Computed values

crystal; space group; case; theory; remark; result; observed
Zn₆S₃SeTe₂; P3m1, trigonal; -; DFT (PBEsol); -; formation enthalpy -0.59 eV atom⁻¹; -
NbW₃S₈; Pm, monoclinic; -; DFT (PBEsol); -; near-Fermi-level density of states (DOS, window half-width ≈ 0.4 eV) 0.398 states/eV per atom; -
Cu12Sn3Sb; Pmm2; -1.5% biaxial strain in the (001) plane; r2SCAN meta-GGA; -; "near-Fermi-level density of states (DOS, window half-width ≈ 0.4 eV) 0.230 states/eV per atom; direction-averaged in-plane stress σip (positive for tension) -2.679 GPa"; -
ScRuFe₂O₆; R3, rhombohedral; -; PET-OMat-S (machine-learned potential); -; lowest Γ-point phonon frequency excluding acoustic modes (imaginary reported as negative) 172.4 cm^-1; -
LaScBr₄Cl₂; Pm, monoclinic; ε_[001] = +0.75%, uniaxial; DFT-LDA; -; calculated band-gap energy 2.22 eV; -
Pb₂TiCrO₆; P4/mmm, tetragonal; -; PET-OMat-S (machine-learned potential); -; "G_Hill 70.95 GPa; aggregate Young's modulus Y (VRH) 184.9 GPa; elastic modulus C11 217.2 GPa; elastic modulus C12 131.4 GPa; elastic modulus C13 121.2 GPa; elastic modulus C33 224.0 GPa"; -
K₂AgFeF₆; Fm-3m, cubic; -; DFT (PBEsol); -; magnetization M 0.50 μ_B/atom; -
cubic SrTiO₃; Pm-3m, cubic; -; DFT (PBEsol); -; mean atomic volume 11.9 A^3/atom; volume 11.85 Å³/atom (diffraction)
La₂FeAlO₆; P4/mmm, tetragonal; -; r2SCAN meta-GGA; doubtful; largest atomic spin magnetic moment 2.355 μ_B; -
SnZrTiS₆; -; nanosheet; r2SCAN meta-GGA; -; conduction band minimum below the vacuum level 5.95 eV; -
HfN; P6₃/mmc, hexagonal; -; DFT (PBE); -; "near-Fermi-level density of states (DOS, window half-width ≈ 0.2 eV) 0.263 states/eV per atom; G_Hill 150.5 GPa; aggregate Young's modulus Y (VRH) 376.9 GPa; elastic modulus C11 499.1 GPa; elastic modulus C12 144.0 GPa; elastic modulus C13 116.3 GPa"; "HfN (cubic, Fm-3m): shear modulus 202 GPa; HfN (rock salt, Fm-3m): Young's modulus 498 GPa (orientation average from single-crystal elastic constants)"
In₃GaAl₂N₆; P3m1, trigonal; -; DFT (PBEsol); doubtful: the gap is so narrow that the bands may be inverted; electron effective mass 0.09 mₑ; -
AlN; -; under uniaxial strain of +1.5% in the [11-20] direction, other dimensions fixed; DFT (PBEsol); without LO-TO splitting; highest optical phonon frequency at Γ 705 cm^-1; AlN (F-43m): highest zone-centre phonon 646 cm⁻¹ (film, infrared spectroscopic ellipsometry)
InGaP2; P3m1; +4.5% biaxial strain in the (0001) plane; DFT (PBE); -; lowest Γ-point phonon frequency excluding acoustic modes (imaginary reported as negative) 48.63 cm^-1; -
Sr₃Fe₂O₅Br₂; I4/mmm, tetragonal; ε_[001] = +1.5%, uniaxial; DFT-LDA; -; magnetization M 0.63 μ_B/atom; -
LuMn₄Si₂; P4₂/mnm, tetragonal; -; DFT (PBE); -; magnetization M 0.00 μ_B/atom; -
zircon-type ScPO₄; -; -; PET-OMat-S (machine-learned potential); -; mean atomic volume 10.8 A^3/atom; volume 10.50 Å³/atom (diffraction)
ordered Sc₀.₅In₀.₅N; R-3m, rhombohedral; -; rev-vdW-DF2; -; electron effective mass 0.71 mₑ; -
In₆NP₃Sb₂; P3m1, trigonal; ε_[1-100] = -1.6%, uniaxial; r2SCAN meta-GGA; -; "unit cell dimension a 4.169 angstrom; c-axis lattice parameter 21.02 angstrom; crystallographic density Dx 5.393 g cm⁻³; mean NN distance 2.510 angstrom; minimum distance from P to its nearest neighbors 2.517 angstrom; d_max from P to its first coordination shell 2.598 angstrom"; -
MnCoPt; P3m1, trigonal; -; DFT (PBEsol); -; "near-Fermi-level density of states (DOS, window half-width ≈ 0.2 eV) 1.335 states/eV per atom; mean magnitude of the group velocity on the Fermi surface 2.372 10⁵ m/s; spin polarization ratio near the Fermi energy 16.90 %; largest atomic spin magnetic moment 2.841 μ_B"; -
ZnZrO3; R3c; -; DFT (PBE); doubtful; orientationally averaged effective hole mass (harmonic average) 2.832 mₑ; -
ordered Hg₀.₅Zn₀.₅Te; P-4m2, tetragonal; ε_[001] = -4.5%, uniaxial; PET-OMat-S (machine-learned potential); -; "E(ε) − E(0) 5.408 meV/atom; uniaxial stress (tension positive) -1.125 GPa"; -
HgSnSeTe; P-6m2, hexagonal; -; HSEsol; -; calculated band-gap energy 0.00 eV; -
Ba₂LaAg₃O₇; Pmmm, orthorhombic; in the unit cell of Ba₂LaCu₃O₇; r2SCAN+rVV10; doubtful; near-Fermi-level density of states (DOS, window half-width ≈ 0.4 eV) 0.130 states/eV per atom; -
SnS; -; sheet, -1.5% biaxial strain in its plane; r2SCAN meta-GGA; "doubtful: it relaxed to a cell whose proportions differ from the given one's by over 8%; without LO-TO splitting"; highest optical phonon frequency at Γ 313 cm^-1; -
Y3InN4; R-3m; -2.4% uniaxial strain along [0001]; r2SCAN0; -; calculated minimum direct band gap 3.557 eV; -
Sr₂In₃As₃; P4mm, tetragonal; -; PET-OMat-S (machine-learned potential); -; bulk modulus B0 26 GPa; -
B20 MnSi; -; under uniaxial strain of +1.6% in the [111] direction, other dimensions fixed; r2SCAN meta-GGA; doubtful: the run may have ended in a false, metastable or unconverged electronic or spin state; magnetization M 0.97 μ_B/atom; "unstrained MnSi (B20, P213): saturation moment per atom 0.2 μB (spontaneous moment per Mn; helimagnetic in zero field)"
YLuO₃; R32, rhombohedral; -; SevenNet-0 (machine-learned potential); -; bulk modulus B0 148 GPa; -
CdZn₂S₃; P3m1, trigonal; ε_[11-20] = +1.5%, uniaxial; DFT (PBE); -; "E(ε) − E(0) 0.901 meV/atom; uniaxial stress (tension positive) 0.986 GPa"; -
ordered In₀.₅Ga₀.₅Se; P3m1, trigonal; under uniaxial strain of +3% in the [11-20] direction, other dimensions fixed; r2SCAN+rVV10; -; electron effective mass 0.10 mₑ; -
TiPtS3Se; -; sheet; PET-OMAD-S (machine-learned potential); -; formation enthalpy -0.83 eV atom⁻¹; -